Simulation summary

Cd$_4$HgS$_2$Te$_3$ in #160
functional: PET-OMAD-S (machine-learned potential)
formation energy: -0.38 eV per atom

Cu$_2$MgSiSSe$_3$ in #1, P1 ordered phase, 50% dissimilar pairs
functional: r²SCAN+D4
atomic volume: 20.8 A^3/atom

LuHOSe in #11
functional: HSE12s
remark: doubtful
hole effective mass m$_h$* harmonically averaged over directions: 0.723 m0

Al$_6$InSb$_7$ in #146
functional: DFT (LDA)
atomic volume: 29.1 A^3/atom

PdMn$_2$Cr in #225
functional: LDA (VWN)
remark: doubtful
net magnetic moment μ: 1.19 Bohr magnetons per atom

Ti3MoAl2 in P4/mmm, at 2 GPa
functional: DFT-r2SCAN
density of states within about 0.2 eV of the Fermi energy: 0.611 states/eV per atom

ZrNi2Cu in I4/mmm
functional: DFT-r2SCAN
density of states within about 0.2 eV of the Fermi energy: 0.404 states/eV per atom
average Fermi velocity: 4.576 10⁵ m/s

GaAl$_3$Au$_2$V$_2$ in #69
functional: PET-MAD-S 1.6 (machine-learned potential)
remark: without LO-TO splitting
highest Γ-point phonon frequency: 347 cm-1

face-centered cubic gold, (111) biaxial strain, ε = -1.5%
functional: rSCAN
density of states within about 0.2 eV of the Fermi energy: 0.269 states/eV per atom
average Fermi velocity: 14.33 10⁵ m/s
mean in-plane normal stress in the tension-positive convention: -2.382 GPa

YAuO2 in P63/mmc
functional: DFT-PBEsol
remark: without LO-TO splitting
highest Γ-point phonon frequency: 684 cm-1

cubic barium disilicide
functional: DFT (LDA)
remark: doubtful: it includes the strain energy of another functional's geometry
formation energy: -0.50 eV per atom
experimental value: BaSi2 (Pnma): formation enthalpy = -140 kJ/mol (powder, Knudsen effusion vapour pressures)

AgCuSe6 in C2/m
functional: DFT-HSE06
computed electronic band gap: 0.00 eV

CoAgCuAl5 in P3m1
functional: OFR2
formation energy: -0.17 eV per atom

ScAsS$_4$ in #82
functional: HISS+SOC
atomic volume: 26.5 A^3/atom

Ni$_8$Fe$_2$Mn in #12
functional: DFT (LDA)
net magnetic moment μ: 1.15 Bohr magnetons per atom

Ni4Sn3Sb in C2/m
functional: SevenNet-l3i5 (machine-learned potential)
bulk modulus B$_0$: 116 GPa

Sc3Ni in Cmcm
functional: DFT-PBEsol
atomic volume: 19.9 A^3/atom

Gd$_3$MgO in #166
functional: DFT-r2SCAN
Debye temperature from elastic wave velocities: 275.8 K

Cd$_2$NaCsP$_2$ in #99
functional: DFT-PBEsol
computed electronic band gap: 0.21 eV

CoNbHfGe$_2$ in #12, (001) biaxial strain, ε = -1%
functional: DFT-PBEsol
atomic volume: 15.2 A^3/atom

titanium sesquioxide in #206
functional: MACE-MPA-0 (machine-learned potential)
longitudinal wave velocity of the polycrystalline aggregate: 6.936 km/s
transverse sound velocity v$_t$ of the polycrystalline aggregate: 2.854 km/s
Debye temperature from elastic wave velocities: 436.4 K
experimental value: Ti2O3 (R-3c): Debye temperature = 674 K (calorimetric, specific heat); Ti2O3 (α-Al2O3 type, R-3c): longitudinal speed of sound = 8.535 km/s (296 K, Hill average of single-crystal constants, ultrasonic pulse), transverse speed of sound = 4.529 km/s (300 K, Hill average of single-crystal constants, ultrasonic pulse)

GaBN2 in P3m1, -1% biaxial strain in the (0001) plane
functional: DFT-PBEsol
atomic volume: 8.4 A^3/atom

MnRb$_2$Cl$_6$ in #225, collinear uudd ordering
functional: DFT (LDA)
net magnetic moment μ: 0.00 Bohr magnetons per atom

SnGaNb6 in Pm-3, no. 200
functional: SCAN
atomic volume: 18.1 A^3/atom

CdCoSc$_3$ in #194
functional: WC
density of states within about 0.2 eV of the Fermi energy: 1.237 states/eV per atom

GaNiAuSc in #186
functional: DFT-PBEsol
computed electronic band gap: 0.00 eV

TaNi$_2$LaO$_6$ in #146
functional: DFT-r2SCAN
bulk modulus B$_0$: 147 GPa

Al4GaAs5 in I-4
functional: GFN1-xTB (tight binding)
Debye temperature from elastic wave velocities: 309.6 K

Ni$_2$Pt$_2$CoFe in #187, pressure: 4 GPa
functional: EAM (force field)
atomic volume: 11.6 A^3/atom

ordered In$_{0.5}$Ga$_{0.5}$Sb in #123, uniaxial strain ∥ [110]: +2%
functional: DFT-PBEsol
remark: doubtful: the k-mesh, or the interpolation on it, may be too coarse
total energy per atom referenced to zero strain: 3.196 meV/atom
σ$_{uniaxial}$ (tensile > 0): 1.890 GPa

B11 AuTi, (110) biaxial strain, ε = -3%
functional: DFT-PBEsol
reflectance (589 nm): 55.22 %
refractive index n (λ = 589 nm): 3.731
extinction coefficient k at 589 nm: 3.308
refractive index n (λ = 193 nm): 1.236
extinction coefficient k at 193 nm: 2.579

NiSbSe$_4$ in #12, pressure: 0.5 GPa
functional: rVV10
density of states within about 0.2 eV of the Fermi energy: 0.604 states/eV per atom